Computed values

Compound  Space group  System  Theory  Remark  Result  experiment
Cs3As5O9  #157  -  DFT (r2SCAN)  -  magnetic moment per atom 0.00 Bohr magnetons per atom  -
orthorhombic molybdenum digermanide  -  (101)-oriented surface  DFT (r2SCAN)  -  WF 4.55 eV  -
45 nm of Si with 5×10²⁰ cm⁻³ As on 6×10¹⁷ cm⁻³ In, after 0.0012 s at 1250 °C with 5 times the interstitials  -  -  r2SCAN solubility by mass action in a pair-diffusion simulation  -  active dopant conc. (surface) 24.0 10¹⁹ cm⁻³  -
Sr2PdO3  #71  -  hybrid DFT (HSE06)  -  calculated min. direct gap 2.29 eV  -
vacancy on a threefold site of HfO2 at a relative chemical potential Δμ(O) of −1.9 eV  -  -  hybrid DFT (HSE06)  -  trap depth of the first electron 2.10 eV; lattice relaxation energy for the first electron 1.28 eV; U (correlation energy) 0.515 eV; binding energy E_bind 0.000 eV  -
TlSnCl5  #12  -  r2SCAN+rVV10  -  formation energy per atom -1.26 eV atom⁻¹  -
(Ba, O) defect pair in the Ga18In18N36 layer (d = 10 nm)  -  -  VASP (PBE+U)  -  defect level position above Ev 0.6068 eV  -
rhombohedral lanthanum oxide fluoride  #166  ion: Cu, by: interstitial  the learned potential PET-MAD (on structures that it relaxed and DFT didn't)  -  ML-potential diffusion barrier for interstitial Cu 1.40 eV; Em (Cu_i, 3D, MLIP) 1.96 eV  -
LaHTe  #194  -  r2SCAN+rVV10  -  magnetic moment per atom 0.00 Bohr magnetons per atom  -
AgTe3  Im-3m  -  r2SCAN+rVV10  -  theoretical density 7.24 g/cc; E_compound − E_competing phases 15 meV per atom; E_coh 2.66 eV atom⁻¹; total DOS at the Fermi energy 0.63 per eV per atom  -
ZrTi4C5  #87  -  DFT (r2SCAN)  -  atomic volume 10.8 Å³ per atom  -
BaCS3  #33  -  r2SCAN+rVV10  -  formation energy per atom -0.92 eV atom⁻¹  -
cubic antiperovskite Sr3BiN  -  (110)-oriented surface  r2SCAN+rVV10  -  ionization energy 1.91 eV  -
PtBe  #194  -  DFT (PBE)  -  magnetic moment per atom 0.00 Bohr magnetons per atom  -
CaSnO3 (calcium metastannate)  #161  -  r2SCAN+rVV10  -  atomic volume 12.5 Å³ per atom  CaSnO3 (Pm-3m): volume 10.97 Å³/atom (diffraction)
ScNi2Si2  #139  -  DFT (r2SCAN)  -  theoretical density 5.29 g/cc; E_compound − E_competing phases -36 meV per atom; E_coh 5.34 eV atom⁻¹; total DOS at the Fermi energy 0.68 per eV per atom  -
LiYS2  #166  -  hybrid DFT (HSE06)  -  calculated VBM–CBM gap 2.84 eV  -
ZrPdAg  I4mm  -  DFT (r2SCAN)  -  formation energy per atom -0.47 eV atom⁻¹  -
RbTl2F3  #15  -  r2SCAN+rVV10  -  formation energy per atom -2.15 eV atom⁻¹  -
KCuSc2S4  #11  -  DFT (r2SCAN)  -  atomic volume 20.7 Å³ per atom  -
Si: the Si(001) surface with 1 Al and 2 O added, structure a6e452  -  -  DFT (r2SCAN)  -  energy difference ΔE with respect to the starting configuration 0.31 eV  -
GaAs: GaAs with 2 N and 1 O added, and 1 As removed, in charge state +1, structure 00de9a  -  -  Ours   (PBEsol)  -  energy difference ΔE with respect to the starting configuration -0.75 eV  -
14 µm of 3C-BP, doped to 2e15 cm⁻³  -  -  PBE bands corrected to HSE06 with PBE electron-phonon scattering, in an energy-diffusion equation  -  electric field for an electron ionisation coefficient of 10⁴ cm⁻¹ 0.963 MV/cm  -
Li4Re4O7SeF16  #6  -  hybrid DFT (HSE06)  -  calculated energy gap including spin-orbit interaction 2.20 eV  -
RbGeBr3 (rubidium germanium tribromide)  #161  -  r2SCAN+rVV10  -  atomic volume 33.5 Å³ per atom  RbGeBr3 (Pna21): volume 34.80 Å³/atom (diffraction)
Na2SnCl6 (disodium hexachlorostannate)  #162  -  r2SCAN+rVV10, averaged at 300 K  -  average hole effective mass 8.49 mₑ  -
+1% strained H-Si(O)-O-Si-SH dimer  -  -  Quantum ESPRESSO (PBE, equivalent core)  -  Si 2p chemical shift for the right-hand atom 1.47 eV  -
InIO5  #15  -  HSE06+D3  -  calculated VBM–CBM gap 2.55 eV  -
NaCuH2  #122  -  DFT (r2SCAN)  -  formation energy per atom -0.13 eV atom⁻¹  -
Ba2PrNbO6  #148  -  DFT (r2SCAN)  4f moments left out  magnetic moment per atom 0.00 Bohr magnetons per atom  -
Cu8Sn2S9  #1  -  DFT (PBEsol)  -  theoretical density 4.95 g/cc; total DOS at the Fermi energy 0.42 per eV per atom  -
BaInGeH  #156  -  r2SCAN+rVV10  -  atomic volume 24.1 Å³ per atom  -